Simulation summary

Formula	Symmetry	System	Method	V/N [Å3/atom]	lab value
Mo₂S₃Se	P3m1	-	PBE+D3(BJ)	17.9	-
EuGaO₃	C2/m	under uniaxial strain of +0.8% in the [100] direction	DFT-PBEsol	13.8	-
In₂GaTe₄	P3m1	-	vdW-DF-C09	33.9	-
InGaN₂	R3m	+2.25% biaxial strain parallel to (0001)	revPBE+D3	14.3	-
cubic CaTiO3	Pm-3m	-	DFT-PBE	11.7	CaTiO3 (Pnma): volume 11.18 Å³/atom (diffraction)
LiMg₆GaO₈	P4/mmm	under uniaxial strain of +2% in the [110] direction	CHGNet 0.3.0 (machine-learned potential)	9.7	-
Cd₃ZnSe₂Te₂	Cm	under uniaxial strain of -2% in the [001] direction	DFT (r2SCAN)	30.0	-
Hf₃Ti₃C₄	P3m1	at a pressure of 4 GPa	PET-OMAD-S (machine-learned potential)	13.3	-
CuAu-ordered InGaSb2	P-4m2	-4.5% biaxial strain in the (110) plane	PBE+D3	31.1	-
normal spinel magnesium aluminum oxide	-	-	DFT (LDA)	9.3	volume 9.45 Å³/atom (diffraction)
yttrium hafnate	C2/m	-	DFT-PBE	16.3	-
ruthenium metal	-	at a pressure of 16 GPa	rSCAN	12.9	Ru (P63/mmc) at ambient pressure: volume 13.57 Å³/atom (diffraction)
Sc₄GaN₅	R3̄m	-	MACE-MPA-0+D3(BJ) (machine-learned potential)	10.8	-
Cd₂PI	R3m	-	PBE+D3	31.4	-
LiAg₃Cl₄	C2/m	-	DFT-PBE	21.0	-
TiMoN	P3m1	-	SevenNet-l3i5 (machine-learned potential)	12.0	-
Bi	Im-3m	-	DFT (LDA)	29.7	Bi (R-3m): volume 35.39 Å³/atom (diffraction)
Zr8Mo4CN3	P-3m1	-	DFT (r2SCAN)	16.1	-
Sn	Imma	-	DFT (r2SCAN)	27.6	Sn (I41/amd): volume 27.06 Å³/atom (298 K, diffraction)
CoNi₃O₄	P2/m	-	DFT-PBEsol	8.8	-
Ba₂SbNbS₆	P3̄m1	-	PET-MAD-S 1.6 (machine-learned potential)	26.3	-
rock-salt RbF	Fm-3m	-3% biaxial strain in the (110) plane	PBE+D4	22.6	unstrained RbF (Fm-3m): volume 22.43 Å³/atom (diffraction)
Ti2GeSi3	P2/c	+1% biaxial strain in the (001) plane	DFT-PBEsol	14.5	-
GaAlAsSb	R3m	-2% biaxial strain parallel to (101̄0)	DFT-PBEsol	25.1	-
NiAs-type molybdenum mononitride	-	-	PW91	10.1	MoN (P63mc): volume 10.01 Å³/atom (diffraction)
Er₂Cr₃Cu	Cmmm	-	DFT-PBE	19.2	-
layered LiTiO₂	-	-	DFT-PBEsol	8.8	-
BaSr₂Sn₃O₉	P4/mmm	-1.6% biaxial strain parallel to (001)	rigid-ion Morse (force field)	13.4	-
Ba2ZrSnO6	Fm-3m	+2% biaxial strain in the (001) plane	DFT-PBE	15.3	-
beta-InSe	P63/mmc	-	PBE+D3(BJ)	29.4	-
DyFe₆Ga₆	Immm	-	DFT-PBE	14.2	-
Sb2Se3	C2/m	-	PBE+D3(BJ)	26.1	Sb2Se3 (Pnma): volume 27.09 Å³/atom (diffraction)